DFT results

When orthorhombic copper diselenide is calculated with GGA-PBEsol, the lattice constant a is 4.964 Å, the length of lattice vector b is 6.097 Å and the lattice parameter c is 3.717 Å. In the lab, CuSe2 (Pnnm) shows a = 5.025, b = 6.194, c = 3.745 Å (diffraction, on the paper's own axes).
When the tetragonal RhZr₂(101) surface (I4/mcm, no. 140) (4.2 Å film) is calculated with GGA-PBEsol, the surface energy is 1.88 J/m^2.
We ran GGA-PBE on tetragonal NiRuSi₄ (P4/mmm, no. 123) and found that its density of states N(E) averaged over approximately EF ± 0.2 eV is 0.362 states/eV per atom, its GH is 43.17 GPa, its aggregate Young's modulus Y (VRH) is 118.6 GPa, its elastic stiffness c11 is 205.5 GPa, its elastic stiffness c12 is 111.1 GPa and its elastic stiffness c13 is 144.0 GPa.
We ran GGA-PBE on the (11-20) surface of AuAg (P-6m2) (8.6 Å film) (remark: doubtful) and found that its density of states N(E) averaged over approximately EF ± 0.2 eV is 0.346 states/eV per atom.
We ran RPBE on the monoclinic Mo₃Ti₂(100) surface (C2/m, no. 12) (6.3 Å film) and found that its vacuum work function is 2.61 eV.
When tetragonal Ti₂ZrN₃ (I4/mmm, no. 139) is calculated with r²SCAN, the lattice constant a is 3.099 Å and the lattice parameter c is 13.11 Å.
When molybdenum-site scandium in hexagonal Mo₂WNbS₈ (P6̄m2, no. 187) (1 in 8) is calculated with GFN1-xTB (tight binding), the density of states N(E) averaged over approximately EF ± 0.4 eV is 0.423 states/eV per atom.
When the (100) surface of anatase-type ZrO2 (I41/amd) (4.0 Å film) is calculated with AM05, the E_vac − E_CBM is 3.06 eV. As measured, ZrO2 (phase not stated) has an electron affinity of 2.5 eV.
When trigonal TiMgCs₂Br₆ (P3̄m1, no. 164) is calculated with GGA-PBE, the net magnetic moment μ is 0.20 μ_B/atom.
We ran PBE+D3(BJ) on monoclinic Sn₃TaSe₈ (P2/m, no. 10) and found that its V/N is 25.0 Å3/atom.
When cubic ordered SrCd₀.₅Hg₀.₅ (Fm3̄m, no. 225) is calculated with WC (remark: doubtful: it includes the strain energy of another functional's geometry), the E_mix (ref. SrCd and SrHg, both Pm3̄m) is 3.880 meV/atom.
We ran GGA-PBEsol on niobium-site lead in trigonal MoWNb (P3m1, no. 156) (1 in 9) and found that its ΔE_sub is 2.74 eV.
When cubic ordered CsBr₀.₅Cl₀.₅ (Fm3̄m, no. 225) is calculated with PBE+D3(BJ), the bulk elastic modulus is 16 GPa.
We ran PET-OMat-S (machine-learned potential) on monoclinic Cd₂Au₃ (C2/m, no. 12) and found that its enthalpy of formation is -0.16 eV atom⁻¹.
When a neutral molybdenum vacancy defect in monoclinic MoTiSi₄ (P2/c, no. 13) (24-atom cell) is calculated with r²SCAN, the greatest distance moved by any host atom is 0.169 Å.
When a sheet of Sn2SeS3 is calculated with RPBE+D3, the E_vac − E_CBM is 5.14 eV.